Computed values

With r2SCAN+U, we obtain for Fe1 O3 V1 (Pna2₁, No. 33) a bulk modulus of 187 GPa.
Calculations on SrCo2GeO6 (C2/c) with r2SCAN+U yield a density of 5.11 g/cm³ and an energy above competing phases of -12 meV/atom.
Calculations on Bi1 Cr1 Ti5 V1 (R3m, No. 160) with PBEsol yield a bulk modulus of 125 GPa.
With r2SCAN, we obtain for Bi1 Cu3 Fe4 O12 (R3̄, No. 148) a shear modulus of 100 GPa and a Young's modulus of 257 GPa.
With r2SCAN+rVV10, we obtain for K3SbSe4 (R3c) a volume of 31 Å³ per atom. In experiments on it, the volume is 31.74 Å³/atom (diffraction).
With r2SCAN+U+rVV10, we obtain for Co3 O5 Te1 (P1̄, No. 2) a largest atomic moment of 2.57 μB, a magnetisation of 0.16 T and a lead of parallel spins over the best other order of -28 meV per magnetic atom.
With r2SCAN+rVV10, we obtain for Au2 Ba4 Bi1 Sb1 (P4/mmm, No. 123) a net moment of 0.0 μB per atom.
With a test of r2SCAN+U's magnetic order (no splitting calculated), we obtain for trirutile Ta₂VO₆ (remark: not an altermagnet) a mean altermagnetic splitting in HSE06 of 0.000 eV.
Calculations on the Be1 Mg1 O8 Se2(100) surface (P4̄, No. 81) with r2SCAN yield a surface energy of 0.5 J/m².
With r2SCAN+U, we obtain for Ba1 F6 Sr1 Ti1 (C2/m, No. 12) a calculated least direct gap of 1.98 eV.
Calculations on Ga2 S5 Ti1 (P3m1, No. 156) with r2SCAN+rVV10 yield a calculated least direct gap of 0.80 eV.
With r2SCAN with independent particles and G0W0's gap, at 589 nm, we obtain for Ga1 In1 S3 (Cmc2₁, No. 36) (gap: G0W0, wavelength: 589, thickness: 500) a refractive index at 589 nm, if that lies below the direct gap of 2.54 and a birefringence at 589 nm, if that lies below the direct gap of 0.102.
Calculations on Ca3ScAlSb4 (R3c) with r2SCAN yield an energy of formation of -0.9 eV per atom.
Calculations on BaLaMnF7 (P-1) with r2SCAN+U yield an energy of formation of -3.9 eV per atom.
Calculations on LiV2Cr2Co2B12 (Immm) (no spin) with r2SCAN yield a volume of 8 Å³ per atom.
Calculations on monoclinic WO3 (P21/c) (no spin) with r2SCAN+rVV10 yield a density of 7.50 g/cm³ and a cohesive energy of 6.57 eV/atom. In experiments on WO3 (P21/c), the density is 7.16 g/cm³ (crystalline, approximate) and the cohesive energy is 2439.8 kJ/mol (enthalpy of atomisation at 298.15 K).